Simulation summary

With OFR2, we obtain for vacancy-ordered double perovskite K<sub>2</sub>RuBr<sub>6</sub> a net magnetization of 0.22 μB/atom. Calculations on Li<sub>2</sub>TlPO<sub>4</sub> (space group I-42m, #121) with SevenNet-l3i5+D3(BJ) (machine-learned potential) yield an atomic volume of 12.7 A^3/atom. With PET-OMat-S (machine-learned potential), we obtain for HfMnIrRh (space group F-43m, #216) a ΔE<sub>f</sub> of -0.64 eV per atom. With DFT-HSE06, we obtain for Rb<sub>2</sub>WOCl<sub>5</sub> (space group I4mm, #107) a ΔE<sub>f</sub> of -1.63 eV per atom. With DFT-HSE06, we obtain for NbSi<sub>4</sub>C<sub>2</sub>Ge<sub>3</sub> (space group Imm2, #44) an atomic volume of 16.4 A^3/atom. With PET-OMat-S (machine-learned potential), we obtain for BaSrLa<sub>2</sub>Au<sub>8</sub> (space group Immm, #71) a B<sub>0</sub> of 53 GPa. Calculations on ScZrCoZn (space group P4mm, #99) with LDA+SOC yield a net magnetization of 0.00 μB/atom. Calculations on Sc4FeRu3 (space group Im-3m) with DFT-HSE06 yield a density of electronic states g(E) within roughly 0.4 eV on either side of the Fermi level of 0.365 states/eV per atom, a near-E<sub>F</sub> spin polarization of 7.46 % and a largest local magnetic moment (spin contribution) of 3.410 Bohr magnetons. With DFT-r2SCAN, we obtain for Zr<sub>3</sub>N<sub>2</sub> (space group R-3m, #166) an a of 3.265 Å, a lattice parameter c of 23.66 Å, a density of 6.882 g/cm^3, a mean distance to the closest neighbouring atom of 2.297 Å, a minimum first-shell distance around N of 2.292 Å and a d<sub>max</sub> from N to its first coordination shell of 2.304 Å. With DFT-PBEsol, we obtain for Ba2ZrGeO6 (space group Fm-3m) (on the lattice of Ba2ZrSnO6) a mean distance to the closest neighbouring atom of 2.202 Å and a mean distance between the germanium site and the 6 closest atoms of 2.000 Å. Calculations on Ti<sub>6</sub>CuSn<sub>2</sub> (space group P-62m, #189) with HSEsol yield a theoretical band-gap energy of 0.00 eV. In experiments on ZnTe (F-43m) at ambient pressure, the highest zone-centre phonon is 176.8 cm⁻¹ (inelastic neutron scattering at room temperature). With DFT-PBEsol, we obtain for zinc telluride (ZnTe) (2 GPa) (remark: without LO-TO splitting) a highest phonon wavenumber at q = 0 (without LO–TO splitting) of 193 cm^-1.